{"compound": "3R-molybdenum diselenide", "space_group": "R3m", "system": "+0.75% (0001) biaxial strain", "method": "GFN1-xTB (tight binding)", "remark": "doubtful: it relaxed to a cell whose proportions differ from the given one's by over 8%", "lowest optical phonon at the zone centre (negative if imaginary) [cm⁻¹]": 129.6}
{"compound": "trigonal ordered Hf0.25Zr0.75Se2", "space_group": "P-3m1", "system": "+1.6% (0001) biaxial strain", "method": "PET-OMat-S+D3(BJ) (machine-learned potential)", "lowest optical phonon at the zone centre (negative if imaginary) [cm⁻¹]": 62.59}
{"compound": "hcp Ag", "space_group": "P63/mmc", "system": "+3% biaxial strain in the (0001) plane", "method": "r2SCAN", "lowest optical phonon at the zone centre (negative if imaginary) [cm⁻¹]": 74.68}
{"compound": "orthorhombic Al2AsInP2", "space_group": "Imm2", "system": "at the lattice parameters of GaAl2P2As", "method": "PBEsol", "lowest optical phonon at the zone centre (negative if imaginary) [cm⁻¹]": 64.19}
{"compound": "orthorhombic Ca3PbSe4", "space_group": "Pmmm", "method": "PBEsol", "lowest optical phonon at the zone centre (negative if imaginary) [cm⁻¹]": 55.28}
{"compound": "tetragonal CNV2", "space_group": "P4/mmm", "system": "-1.6% (110) biaxial strain", "method": "PBE", "lowest optical phonon at the zone centre (negative if imaginary) [cm⁻¹]": 178.0}
{"compound": "RuAg", "space_group": "P4/mmm", "method": "PBE", "lowest optical phonon at the zone centre (negative if imaginary) [cm⁻¹]": 118.2}
{"compound": "spinel magnesium orthosilicate", "system": "uniaxial ε_[110] = -2.4%, ε⊥ = 0", "measured": "unstrained Mg2SiO4 (olivine): refractive index 1.651 (at 589 nm, mean index)", "method": "PBEsol", "lowest optical phonon at the zone centre (negative if imaginary) [cm⁻¹]": 202.3, "mean electronic relative permittivity": 3.044, "long-wavelength refractive index (mean over directions)": 1.745}
{"compound": "trigonal Ba2O9SrTi3", "space_group": "P3m1", "method": "MACE-MPA-0 (machine-learned potential)", "lowest optical phonon at the zone centre (negative if imaginary) [cm⁻¹]": 92.72}
{"compound": "rhombohedral CdMn2O6Sn", "space_group": "R3", "method": "MACE-MPA-0 (machine-learned potential)", "lowest optical phonon at the zone centre (negative if imaginary) [cm⁻¹]": 77.67}
{"compound": "cubic BSc3Sn", "space_group": "Pm-3m", "system": "uniaxially strained by -2% along [111]", "method": "PBE", "lowest optical phonon at the zone centre (negative if imaginary) [cm⁻¹]": 122.6}
{"compound": "rhombohedral antimony selenide", "method": "LDA", "lowest optical phonon at the zone centre (negative if imaginary) [cm⁻¹]": 57.52}
{"compound": "FeAu3", "space_group": "Pm-3m", "method": "PBE", "remark": "not the ground state", "lowest optical phonon at the zone centre (negative if imaginary) [cm⁻¹]": 68.00}
{"compound": "orthorhombic CaMg4O5", "space_group": "Immm", "method": "LDA", "lowest optical phonon at the zone centre (negative if imaginary) [cm⁻¹]": 154.0}
{"compound": "ScGe2SbS5", "space_group": "P3m1", "method": "rVV10", "lowest optical phonon at the zone centre (negative if imaginary) [cm⁻¹]": -41.66}
{"compound": "hexagonal potassium antimonide", "space_group": "P6_3/mmc", "method": "r2SCAN", "lowest optical phonon at the zone centre (negative if imaginary) [cm⁻¹]": 39.30}
{"compound": "tetragonal N2Sr2Zn", "space_group": "I4/mmm", "system": "ε_biax = +2% in the (001) plane, all other strains zero", "method": "PET-MAD-S 1.6 (machine-learned potential)", "lowest optical phonon at the zone centre (negative if imaginary) [cm⁻¹]": 119.0}
{"compound": "trigonal ordered ZnSe0.5Te0.5", "space_group": "P3m1", "system": "+3% shear, axes [1-100] and [0001]", "method": "PBEsol", "lowest optical phonon at the zone centre (negative if imaginary) [cm⁻¹]": 41.09}
{"compound": "trigonal CHfN2Nb2", "space_group": "P3m1", "method": "MACE-MPA-0 (machine-learned potential)", "lowest optical phonon at the zone centre (negative if imaginary) [cm⁻¹]": 81.80}
{"compound": "cubic strontium titanate", "system": "uniaxially strained by -1% along [001]", "measured": "unstrained SrTiO3 (cubic perovskite, Pm-3m): electronic permittivity 5.1 (single crystal, ellipsometry)", "method": "PBEsol", "lowest optical phonon at the zone centre (negative if imaginary) [cm⁻¹]": -89.77, "mean electronic relative permittivity": 6.347}
{"compound": "Ga2TeSe", "space_group": "R3m", "method": "PET-OMAD-S+D3(BJ) (machine-learned potential)", "lowest optical phonon at the zone centre (negative if imaginary) [cm⁻¹]": 24.93}
{"compound": "orthorhombic TaW2", "space_group": "Fmmm", "system": "-1.2% (001) biaxial strain", "method": "PBE", "lowest optical phonon at the zone centre (negative if imaginary) [cm⁻¹]": 112.7}
{"compound": "tetragonal ordered Sc0.5In0.5N", "space_group": "P4/mmm", "system": "uniaxially strained by +3.6% along [110]", "method": "PBEsol", "lowest optical phonon at the zone centre (negative if imaginary) [cm⁻¹]": -60.20}
{"compound": "WMoSi4", "space_group": "Cmmm", "system": "+3% biaxial strain in the (100) plane", "method": "PBEsol", "lowest optical phonon at the zone centre (negative if imaginary) [cm⁻¹]": 159.5}